Computed values

the cobalt palladium silicide CoPd3Si4 in Pm, no. 6 was studied in LDA, where its electronic density of states near the Fermi level (within about 0.4 eV) equals 0.285 states/eV per atom. Experimentally, MnAl6 (Cmcm) has a formation enthalpy of -86.65 kJ/mol. Within PET-OMat-S (machine-learned potential), MnAl6 in Cmcm is found to have a formation enthalpy of -0.18 eV per atom. Within r2SCAN, the neutral Vac_Tc defect in Cs2TcBr4I2 in I4/mmm, no. 139 (36-atom host supercell) (remark: doubtful: a missing or small moment may come from starting with too little spin, or none) is found to have an electronic density of states near the Fermi level (within about 0.4 eV) of 0.786 states/eV per atom. an intermetallic Ag7Cu2(10-10) slab in P-3m1, no. 164 (slab thickness = 9.8 Å) was studied in HSE06 (remark: doubtful: it includes the strain energy of another functional's geometry), where its surface energy equals 0.91 J m⁻². The In_Cd defect (next to 4 Te) in Cd2Zn3S2Te3 in Cm, no. 8 (substitution level 1/6) was studied in PBEsol (remark: doubtful: the moment doesn't fit the electron count, so bands are partly filled on this k-mesh), where its net spin magnetic moment per cell equals 0.730 μ_B and its largest on-site spin moment equals 0.117 μ_B. Within r2SCAN, the neutral Vac_Si defect in magnesium lanthanum silicide Mg2LaSi2 in P4/mmm, no. 123 (40-atom cell, chemical potentials of the pure elements) is found to have an E_form of 1.39 eV. The neutral H_i defect in intermetallic Y3Pt12Ga in P4/mmm, no. 123 (32-atom host supercell) was studied in PBEsol, where its electronic density of states near the Fermi level (within about 0.4 eV) equals 0.553 states/eV per atom. The (010) facet of indium aluminum antimonide InAl3Sb4 in Cm, no. 8 (slab thickness = 4.4 Å) was studied in HSE06, where its E_vac − E_VBM equals 5.46 eV.